Calculated properties

According to DFT (PBEsol), monoclinic TiAlMo12 (P2/m) (pressurized to 12 GPa) has a volume of 14.6 Å³/atom.
According to r2SCAN meta-GGA, tetragonal NaInGeS4 (I-4) has a volume of 26.6 Å³/atom.
At the DFT (PBEsol) level, GaBPAs (R3m) (-1.2% biaxial strain in the (0001) plane) shows a volume of 16.4 Å³/atom.
According to rVV10, C5H5Br5 (P21/c) (at 8 GPa) has a volume of 12.7 Å³/atom. In experiments on C5H5Br5 (P21/c) at ambient pressure, the volume is 16.50 Å³/atom (150 K, diffraction).
At the MACE-MPA-0 (machine-learned potential) level, cubic VRu3 (Pm-3m) shows a volume of 13.8 Å³/atom.
According to DFT (PBEsol), rhombohedral Mo3Te4 (R-3) has a volume of 24.7 Å³/atom. In experiments on it, the volume is 24.94 Å³/atom (293 K, diffraction).
At the DFT (PBEsol) level, orthorhombic HfZr4In (Cmmm) shows a volume of 21.7 Å³/atom.
According to DFT (PBEsol), rhombohedral BaBiF6 (R-3m) (pressurized to 8 GPa) has a volume of 14.4 Å³/atom.
According to OFR2, tetragonal Hf2MoCd (P4/mmm) has a volume of 19.3 Å³/atom.
According to HSE06 hybrid DFT, orthorhombic PbZn3SSe3 (Pmm2) has a volume of 25.6 Å³/atom.
At the SG4 level, orthorhombic CuAlTe2 (Pmn21) shows a volume of 26.9 Å³/atom.
At the SevenNet-0 (machine-learned potential) level, Mg2YbWO6 (R3) shows a volume of 11.6 Å³/atom.
According to HSE12s+SOC, rhombohedral Pb4GeS2Se3 (R-3m) has a volume of 26.5 Å³/atom.
At the MS-PBEl level, hexagonal CaAgAs (P-62m) shows a volume of 21.7 Å³/atom. Experimentally, CaAgAs (P-62m) has a volume of 21.32 Å³/atom (diffraction).
According to MACE-MPA-0 (machine-learned potential), tetragonal LaLuV2O8 (I-4m2) (-1.6% equibiaxial strain in (100)) has a volume of 14.1 Å³/atom.
According to DFT (PBEsol), hexagonal Ti2PBi (P63/mmc) has a volume of 18.3 Å³/atom.